Computed values

When demicheleite-(Br) (BiSBr) (space group Pnma) (+1.2% uniaxial strain along [010]) is calculated with PBE+D3(BJ), the calculated min. direct gap is 1.954 eV. Experiment gives BiSBr (Pnma) a smallest direct gap of 1.97 eV (nanostructure, diffuse reflectance).
We ran GGA-PBEsol on monoclinic WO$_{3}$ (space group P2$_{1}$/c) (remark: doubtful) and found that its harmonic average of the effective mass of holes over crystal directions is 1.844 mₑ.
We ran PET-OMat-S (machine-learned potential) on cubic CdF$_{2}$ (-3% uniaxial strain along [110]) and found that its average volume per atom is 13.7 Å3/atom. In experiments on unstrained CdF2 (Fm-3m), the volume is 13.03 Å³/atom (diffraction).
We ran GGA-PBEsol on RuIrCo (space group P3m1) (+2% uniaxial strain along [11-20], other dimensions held) and found that its net magnetization is 0.00 μ_B/atom.
We ran GGA-PBEsol on Cu$_{3}$Ni (space group Pm$\bar{3}$m) and found that its electronic density of states near the Fermi level (within about 0.2 eV) is 0.520 states/eV per atom, its Hill shear modulus is 59.91 GPa, its VRH Young's modulus is 161.9 GPa, its c$_{11}$ is 219.1 GPa, its c$_{12}$ is 162.5 GPa and its c$_{44}$ is 98.39 GPa.
When Ga$_{2}$BN$_{3}$ (space group R3) is calculated with r2SCAN+D3(BJ), the calculated min. direct gap is 3.129 eV.
When a sheet of In3Al2GaSe6 (+0.75% biaxial strain in its plane) is calculated with GGA-PBEsol, the elastic strain energy is 0.815 meV/atom and the average in-plane stress σ$_{2D}$ (+ tensile, − compressive) is 0.582 N/m.
When a sheet of HfZrVSe6 is calculated with GGA-PBEsol, the electronic density of states near the Fermi level (within about 0.2 eV) is 0.661 states/eV per atom, the spin polarization near the Fermi level is 35.84 % and the largest local spin magnetic moment μ$_{spin}$ is 1.668 Bohr magnetons.
We ran GGA-PBE on La$_{2}$ScTiO$_{6}$ (space group P4/mmm) (remark: doubtful) and found that its net magnetization is 0.05 μ_B/atom.
We ran MACE-MPA-0 (machine-learned potential) on Ga$_{7}$N$_{3}$As$_{3}$P (space group R3m) and found that its average volume per atom is 17.9 Å3/atom.
When ordered ZnS$_{0.5}$Se$_{0.5}$ (space group P3m1) (+0.75% biaxial strain in the (0001) plane) is calculated with GGA-PBE, the calculated bandgap energy is 1.71 eV.
We ran GGA-PBEsol on ordered In$_{0.625}$Al$_{0.375}$P (space group R3m) (R3m order with 38% unlike pairs) and found that its average volume per atom is 23.4 Å3/atom.
We ran GGA-PBEsol on Li$_{4}$SrSe$_{2}$I$_{2}$ (space group P4/mmm) (+3% shear strain between [001] and [100]) and found that its calculated min. direct gap is 1.984 eV.
When ordered Sn$_{0.5}$Si$_{0.5}$O$_{2}$ (space group Pnc2) is calculated with AM05, the average volume per atom is 9.9 Å3/atom.
When Cd$_{3}$S$_{2}$Se (space group Cm) is calculated with GGA-PBEsol, the unit cell dimension a is 15.45 Å, the lattice parameter b is 4.188 Å, the unit cell dimension c is 9.959 Å, the density is 5.131 g/cm3, the mean nearest-neighbour distance is 2.543 Å and the β (conventional cell) is 105.3 degrees.
We ran r²SCAN on ordered In$_{0.25}$Ga$_{0.5}$Al$_{0.25}$Sb (space group P1) (P1 order with 67% unlike pairs) (remark: doubtful: the gap is so narrow that the bands may be inverted) and found that its m$_{e}$* is 0.02 mₑ.
When YTaO$_{4}$ (space group P$\bar{4}$m2) (at 3 GPa) is calculated with GW (G₀W₀@PBE), the calculated bandgap energy is 3.68 eV. When YTaO4 (phase not stated) at ambient pressure is measured, the optical gap is 5.0 eV (luminescence excitation spectrum).
When KCaLuH$_{6}$ (space group P$\bar{6}$m2) is calculated with r²SCAN, the average volume per atom is 11.9 Å3/atom.
When InAl (space group R-3m) is calculated with RPBE, the average volume per atom is 22.9 Å3/atom.
We ran GGA-PBEsol on rhombohedral GeSe and found that its bulk modulus K is 50 GPa. As measured, GeSe (Pnma) has a bulk modulus of 37.9 GPa.
We ran PET-MAD-S 1.6+D3(BJ) (machine-learned potential) on ordered Sc$_{0.8}$Al$_{0.2}$N (space group I4/mmm) and found that its formation enthalpy is -2.09 eV per atom.
When Cd$_{3}$In$_{2}$SiO$_{8}$ (space group Cm) is calculated with GGA-PBE, the formation enthalpy is -1.33 eV per atom.
When Al3NAs2 (space group P3m1) is calculated with PET-OMAD-S+D3(BJ) (machine-learned potential), the formation enthalpy is -0.39 eV per atom.
We ran GGA-PBE on LaLuAl$_{2}$O$_{6}$ (space group I$\bar{4}$2m) (+1% uniaxial strain along [110]) and found that its m$_{e}$* is 0.76 mₑ.